Calculated properties

Q: What does rigid-ion Morse (force field) give for rutile SnO2 (P42/mnm) (-2% biaxial strain in the (110) plane)?
A: The volume per atom is 11.6 Å³ per atom.
In the lab, unstrained SnO2 (P42/mnm) shows a volume of 11.91 Å³/atom (diffraction).

Task: estimate the DFT-PBE result for In$_3$BAs$_4$ (Pm) ([010] axis strained uniaxially by +4.5%).
Answer: volume per atom 25.7 Å³ per atom

Q: What does PET-OMat-S+D3(BJ) (machine-learned potential) give for SnCl4 (P2/c)?
A: The volume per atom is 27.3 Å³ per atom.

Task: estimate the DFT (LDA) result for PtCu (P3m1) (+1.5% biaxial strain in the (0001) plane).
Answer: volume per atom 13.4 Å³ per atom

Q: What does DFT-PBEsol give for enargite-type copper thiophosphate?
A: The volume per atom is 16.7 Å³ per atom.
Experimentally, it has a volume of 17.52 Å³/atom (diffraction).

Q: What does PET-OMAD-S (machine-learned potential) give for NbHfPb2O6 (P4/mmm)?
A: The volume per atom is 13.5 Å³ per atom.

Task: estimate the DFT-PBEsol result for InGa2Al3N6 (P3m1) (-1% uniaxial strain along [0001]).
Answer: volume per atom 11.5 Å³ per atom

Q: What does rev-vdW-DF2 give for STO (R3m) (+0.75% biaxial strain parallel to (11$\bar{2}$0))?
A: The volume per atom is 12.3 Å³ per atom.
When unstrained SrTiO3 (Pm-3m) is measured, the volume is 11.91 Å³/atom (diffraction).

Task: estimate the PBE+D3(BJ) result for CuInI$_4$ (P2/m) (at a pressure of 1.5 GPa).
Answer: volume per atom 30.6 Å³ per atom

Task: estimate the PET-MAD-S 1.6 (machine-learned potential) result for Mg$_4$Ge$_2$SnSiN$_8$ (P1).
Answer: volume per atom 12.0 Å³ per atom

Q: What does PET-OMat-S (machine-learned potential) give for Si$_5$C$_3$Ge$_2$ (Imm2)?
A: The volume per atom is 13.9 Å³ per atom.

Q: What does RPBE+D3 give for In2SeS (Pmn21) (at 6 GPa)?
A: The volume per atom is 22.7 Å³ per atom.

Q: What does DFT (LDA) give for lanthanum scandate (R$\bar{3}$c)?
A: The volume per atom is 12.7 Å³ per atom.
In experiments on LaScO3 (Pnma), the volume is 13.31 Å³/atom (diffraction).

Q: What does revPBE give for BaZrIn$_6$ (P4/mmm)?
A: The volume per atom is 27.9 Å³ per atom.

Q: What does PET-OMat-S (machine-learned potential) give for ScGaO$_3$ (P6$_3$/mmc)?
A: The volume per atom is 11.4 Å³ per atom.

Task: estimate the DFT-PBE result for HfWO5 (Pmn21).
Answer: volume per atom 14.5 Å³ per atom

Q: What does PET-OMat-S (machine-learned potential) give for Ca$_4$Sc$_2$Mn$_2$O$_{11}$ (P4/mmm) (remark: not the ground state)?
A: The volume per atom is 12.4 Å³ per atom.

Q: What does PET-MAD-S 1.6 (machine-learned potential) give for wurtzite mercury sulfide?
A: The volume per atom is 26.2 Å³ per atom.
When HgS (F-43m) is measured, the volume is 25.05 Å³/atom (diffraction).

Task: estimate the MEAM (force field) result for MnCoNi$_6$ (P4/mmm) (+0.8% biaxial strain parallel to (001)).
Answer: volume per atom 11.2 Å³ per atom

Task: estimate the GFN1-xTB (tight binding) result for AlGa$_3$O$_6$ (Cm).
Answer: volume per atom 11.1 Å³ per atom

Q: What does MACE-MPA-0 (machine-learned potential) give for TaMoN (P4/nmm) (-2.25% biaxial strain parallel to (110))?
A: The volume per atom is 11.9 Å³ per atom.
In experiments on unstrained TaMoN (P4/nmm), the volume is 12.34 Å³/atom (diffraction).

Task: estimate the rVV10 result for hexagonal diamond Sn (P63/mmc).
Answer: volume per atom 37.4 Å³ per atom
In the lab, Sn (I41/amd) shows a volume of 27.06 Å³/atom (298 K, diffraction).

Q: What does DFT-PBE give for Mo$_3$Fe$_2$CoC (Fd$\bar{3}$m)?
A: The volume per atom is 12.0 Å³ per atom.

Q: What does DFT (r2SCAN) give for KLaHfTiO$_6$ (F$\bar{4}$3m) (at a pressure of 2 GPa)?
A: The volume per atom is 12.7 Å³ per atom.

Q: What does PBE+D3(BJ) give for tungsten digermanide (I4/mmm)?
A: The volume per atom is 15.0 Å³ per atom.

Task: estimate the DFT-PBE result for Au$_3$La (P4/mmm).
Answer: volume per atom 22.9 Å³ per atom

Q: What does PBE+D3(BJ) give for Mo$_2$SSe$_3$ (P3m1)?
A: The volume per atom is 19.0 Å³ per atom.

Q: What does PET-OMat-S (machine-learned potential) give for Zr5SiN8 (I-4)?
A: The volume per atom is 13.7 Å³ per atom.

Task: estimate the MACE-MPA-0 (machine-learned potential) result for PtAl$_4$ (Ccce).
Answer: volume per atom 18.0 Å³ per atom

Task: estimate the SCAN result for TiSiC$_2$ (P6$_3$mc) (+0.8% biaxial strain parallel to (11$\bar{2}$0)).
Answer: volume per atom 11.8 Å³ per atom

Task: estimate the DFT-PBE result for Sn$_2$GeC (P$\bar{4}$m2).
Answer: volume per atom 22.5 Å³ per atom

Q: What does rigid-ion Morse (force field) give for zirconium titanate (I$\bar{4}$m2) ([110] axis strained uniaxially by -1.2%)?
A: The volume per atom is 12.9 Å³ per atom.